Simulation summary

Q: What does HSE06 give for Nb2FePd in P4/mmm (remark: doubtful: it includes the strain energy of another functional's geometry)?
A: The formation energy is 0.1 eV per atom.

Task: estimate the r2SCAN result for the (100) surface of tetragonal strontium magnesium platinum silicide (SrMg2PtSi) in I4mm, tetragonal (d_slab = 8.8 Å).
Answer: N(E) within ~0.2 eV of EF 0.424 states/eV per atom

Task: estimate the PET-OMat-S (machine-learned potential) result for a (101)-oriented tetragonal Ti-Fe-Ni compound Ti4FeNi surface in P4/mmm, tetragonal (d_slab = 11.3 Å).
Answer: surface formation energy 2.1 J/m²

Q: What does rev-vdW-DF2 give for a neutral Pt antisite on the Si site (Pt_Si) (next to 3 Ir, 1 Pt and 5 Zr) in orthorhombic zirconium iridium platinum silicide (Zr2IrPtSi2) in Pmn21, orthorhombic (simulation box of 24 atoms)?
A: The N(E) within ~0.4 eV of EF is 0.528 states/eV per atom.

Q: What does MACE-MPA-0 (machine-learned potential) give for Na3AuO2 in P42/mnm?
A: The atomic volume is 18 Å3/atom.
Measurements on it find a volume of 17.97 Å³/atom (diffraction).

Task: estimate the PBEsol result for a (100)-oriented tetragonal Ag2AuSe4Si surface in I-42m, tetragonal (d_slab = 11.5 Å).
Answer: ionization potential (IP) 5.7 eV

Q: What does HISS give for a (11-20)-oriented rhombohedral V-Mo compound V3Mo2 surface in R-3m, rhombohedral (d_slab = 8.5 Å) (remark: doubtful: it includes the strain energy of another functional's geometry)?
A: The surface formation energy is 3.1 J/m².

Task: estimate the HSE06 result for a (110)-oriented monoclinic BrHIn surface in C2/m, monoclinic (d_slab = 12.7 Å) (remark: doubtful: the cells may differ in a second way, such as a distortion that only some of them made, so their differences needn't come from the stated change).
Answer: calculated energy gap 3.0 eV

Q: What does r2SCAN-L give for a substitutional Sb impurity at the Ti site (Sb_Ti) (site 2 of 2) in orthorhombic barium titanium oxide (BaTiO3) in C2221, orthorhombic (substituted fraction x = 1/6)?
A: The calculated maximum gap around the Fermi energy is 2.311 eV and the calculated HOMO-LUMO energy gap ΔEHL is 0.000 eV.
Measurements on undoped BaTiO3 (tetragonal, P4mm) find a band gap of 3.2 eV (approximate).

Q: What does optB88-vdW give for the (100) surface of tetragonal calcium iridium cobalt silicide (CaIrCoSi2) in I-4m2, tetragonal (d_slab = 5.9 Å)?
A: The N(E) within ~0.2 eV of EF is 0.750 states/eV per atom.

Task: estimate the HSE12s result for a (100)-oriented monoclinic Pd-Au-Ag compound Pd6Au2Ag surface in C2/m, monoclinic (d_slab = 8.4 Å).
Answer: work function φ 5.0 eV

Task: estimate the r2SCAN result for Ni8Sn2Sb in Immm.
Answer: N(E) within ~0.4 eV of EF 0.760 states/eV per atom

Q: What does HSE06 give for Ta substituting for Hf in beta-HfMo2O8 in C2/c (1 in 4) (remark: doubtful: it includes the strain energy of another functional's geometry)?
A: The substitution energy is 3.1 eV.

Task: estimate the r2SCAN result for the (11-20) surface of ZnHfN2 in P3m1 (4.8 Å film).
Answer: ionization potential (IP) 4.4 eV

Task: estimate the HSE06 result for the (001) surface of NbPtSi in Pnma (14.7 Å film).
Answer: work function φ 4.6 eV

Q: What does r2SCAN give for hexagonal Cr-Rh compound CrRh3 in P63/mmc, hexagonal?
A: The formation energy is -0.1 eV per atom.

Task: estimate the r2SCAN result for orthorhombic palladium telluride (Pd3Te2) in Cmcm, orthorhombic.
Answer: unit-cell edge length a 3.896 Å, length of lattice vector b 12.76 Å and c-axis lattice parameter 7.975 Å

Q: What does r2SCAN+rVV10 give for cubic V-Co-Ru compound V4Co3Ru in Im-3m, cubic?
A: The N(E) within ~0.4 eV of EF is 0.748 states/eV per atom, the DOS spin polarization near EF is 64.95 % and the maximum site-projected spin moment is 1.521 Bohr magnetons.

Task: estimate the rVV10 result for ScPS4 in P-1.
Answer: directional harmonic mean hole mass ⟨1/mh*⟩⁻¹ 1.190 mₑ

Q: What does HSE06 give for the (110) surface of cubic titanium manganese rhodium germanide (TiMnRhGe) in F-43m, cubic (d_slab = 8.4 Å) (remark: doubtful)?
A: The calculated energy gap is 0.0 eV.

Task: estimate the r2SCAN result for orthorhombic C6Hf6MoN2Ti in Imm2, orthorhombic.
Answer: average distance between Ti and its 6 nearest neighbours 2.241 Å

Q: What does MS2 give for a neutral In self-interstitial (In_i) in monoclinic indium gallium aluminum nitride (In3Ga4AlN8) in Pm, monoclinic (32-atom supercell, elemental reference states) (remark: doubtful: it includes the strain energy of another functional's geometry)?
A: The E_f is 6.0 eV.

Task: estimate the LDA result for Ni12AlSi3 in P4/mmm.
Answer: N(E) within ~0.4 eV of EF 0.794 states/eV per atom

Task: estimate the PBEsol result for the (100) surface of monoclinic hafnium zinc silicide (Hf2ZnSi) in P21/m, monoclinic (d_slab = 9.9 Å).
Answer: surface formation energy 2.2 J/m²